Computed values

monoclinic Sn2SeTe (Cm) / r²SCAN+rVV10 / calculated min. direct gap: 0.867 eV
tetragonal CaCuFeP2 (I-4m2) / PBEsol (remark: not the ground state) / lowest optical phonon frequency at Γ (imaginary shown as negative): 165.1 cm^-1
tetragonal SrIn2O4 (I4/mmm) / PBEsol+D3(BJ) / elastic stiffness c13: 84.91 GPa / elastic stiffness c33: 305.9 GPa / elastic stiffness c44: 32.50 GPa / Hill-averaged Poisson ratio: 0.318 / polycrystalline longitudinal sound velocity: 5.549 km/s / polycrystalline transverse sound velocity: 2.864 km/s
cubic MoCu3Se4 (P-43m) / LAK (remark: doubtful: it includes the strain energy of another functional's geometry) / ΔE_f: -0.4 eV/atom
hexagonal Cs2AgCuTe2 (P-6m2) / r²SCAN / elastic stiffness c13: 11.25 GPa / elastic stiffness c33: 37.46 GPa / elastic stiffness c44: 12.85 GPa / Hill-averaged Poisson ratio: 0.263 / polycrystalline longitudinal sound velocity: 3.011 km/s / polycrystalline transverse sound velocity: 1.708 km/s
trigonal ZrVI6 (P-31m) / r²SCAN+D3(BJ) / volume: 38 Å³/atom
monoclinic BaAg2GeS3Se (P21), -3% biaxial strain in the (100) plane / HSE12 / calculated energy gap: 1.9 eV
hexagonal GaPO4 (P6222) / LAK / electron band mass: 0.49 m_e
Al2TaC2 (C2/m), C2/m order / RPA@r²SCAN / ΔE_f: 0.0 eV/atom
rock-salt BaS, +1.6% biaxial strain in the (111) plane / PBEsol / a-axis length: 6.378 Å / ρ: 4.340 g/cc / mean NN distance: 3.189 Å / shortest S nearest-neighbour distance: 3.189 Å / largest S–ligand distance in the first coordination shell: 3.189 Å / out-of-plane strain ε_⊥ for the (111) orientation: -1.577 %; vs experiment: unstrained BaS (Fm-3m): a = 6.386 Å (powder, XRD), density 4.25 g/cm³
rhombohedral CsFeF6 (R-3m) / r²SCAN / ρ: 3.704 g/cc / a-axis length: 7.780 Å / unit-cell parameter c: 7.769 Å
tetragonal LaSb (P4/mmm) / N12 / elastic stiffness c44: 10.86 GPa / Hill-averaged Poisson ratio: 0.323
hexagonal Tl4SiC4 (P63mc) / r²SCAN / elastic stiffness c33: 109.3 GPa / elastic stiffness c44: 20.87 GPa / Hill-averaged Poisson ratio: 0.350 / polycrystalline longitudinal sound velocity: 3.495 km/s / polycrystalline transverse sound velocity: 1.678 km/s / elastic-constant Debye temperature T_D: 216.8 K
trigonal Pb3ZnTaNbO9 (P3m1) / HSE06 / calculated energy gap: 4.2 eV
tetragonal K2CdGeO4 (I-4) / PBEsol / a-axis length: 5.888 Å / unit-cell parameter c: 7.674 Å / ρ: 4.085 g/cc / mean NN distance: 2.060 Å
hexagonal CsScS2 (P63/mmc) / r²SCAN / electron band mass: 0.58 m_e
tetragonal Fe6PtNi (P4/mmm), P4/mmm order with 67% unlike pairs / r²SCAN / magnetization M: 2.3 Bohr magnetons per atom
rhombohedral Sr2LaTaO6 (R-3), on the lattice of Ca2LaTaO6 / PBEsol (remark: doubtful) / hole effective mass (harmonic mean over directions): 2.331 m_e
trigonal Sn3SeTe2 (P-3m1), +1% uniaxial strain along [0001] / WC / volume: 29 Å³/atom
BaGaSiF (P4/nmm), on the lattice of BaAlSiF / SCAN+rVV10 (remark: doubtful) / D(E) averaged from about 0.2 eV below to about 0.2 eV above E_F: 0.115 states/eV per atom
hexagonal KLaO2 (P63/mmc) / rev-vdW-DF2 (remark: doubtful) / hole effective mass (harmonic mean over directions): 1.813 m_e
cubic Ba2CePuO6 (Fm-3m) / PBEsol / magnetization M: 0.4 Bohr magnetons per atom
tetragonal Co5PtNi2 (I4/mmm) / PET-OMat-S (machine-learned potential) / G_VRH: 95.84 GPa / Young's modulus E in the Hill approximation: 237.0 GPa / elastic stiffness c11: 229.9 GPa / elastic stiffness c12: 124.0 GPa / elastic stiffness c13: 106.5 GPa / elastic stiffness c33: 218.4 GPa
triclinic ZrTa3Pt2Ge4 (P1), P1 order with 44% unlike pairs / r²SCAN / calculated energy gap: 0.0 eV